First-principles data

[DFT-PBE] 4H-SiC (P63mc), -1.6% biaxial strain in the (0001) plane: electron band mass = 0.35 mₑ [observed: unstrained SiC (4H, P63mc): electron mass = 0.36 m_e (conductivity)]
[DFT-PBE] orthorhombic BBaMn₄ (Pnma, no. 62): cell volume per atom = 16.4 A^3/atom
[DFT (r2SCAN)] monoclinic GeO₈Si₂Sn (C2, no. 5), +0.8% uniaxial strain along [100]: cell volume per atom = 15.2 A^3/atom
[DFT (LDA)] beta-trisilicon tetranitride (P6₃/m, no. 176), -2.4% biaxial strain in the (0001) plane: strain energy = 22.04 meV atom⁻¹, average in-plane normal stress (+ tensile, − compressive) = -14.11 GPa
[DFT-PBEsol] wurtzite aluminium antimonide: cell volume per atom = 29.1 A^3/atom [observed: AlSb (F-43m): volume = 28.86 Å³/atom (diffraction)]
[DFT-PBE] hexagonal molybdenum monophosphide (P6₃/mmc, no. 194), started as NiAs type: formation enthalpy = -0.63 eV/atom
[PET-OMAD-S (machine-learned potential)] rhombohedral Cd₂SSe (R-3m, no. 166): cell volume per atom = 21.0 A^3/atom
[DFT (LDA)] Ru5Ni (P-6m2): electronic density of states near the Fermi level (within about 0.2 eV) = 0.944 states/eV per atom
[DFT-PBE] wolfram: Fermi-level density of states = 0.445 states/eV per atom, average v_F = 8.086 10⁵ m/s, arithmetic mean of the Voigt and Reuss shear moduli = 148.4 GPa, isotropic Young's modulus in the Voigt–Reuss–Hill (VRH) scheme = 382.7 GPa, stiffness matrix element C11 = 513.6 GPa, stiffness matrix element C12 = 198.0 GPa [observed: shear modulus = 160.6 GPa (293 K), Young's modulus = 407 GPa (bcc, 293 K), C11 = 523.3 GPa (single crystal, 298 K), C12 = 198 GPa (cubic, single crystal, 293 K)]
[DFT (LDA)] tetragonal AgLi (P4/mmm, no. 123): cell volume per atom = 14.2 A^3/atom [observed: AgLi (Pm-3m): volume = 15.90 Å³/atom (diffraction)]
[RPBE] ScGaAlN3 (Imm2): cell volume per atom = 10.2 A^3/atom
[mBJ] tetragonal AsNa₆PSe₈ (P-4, no. 81): calculated lowest direct bandgap = 1.481 eV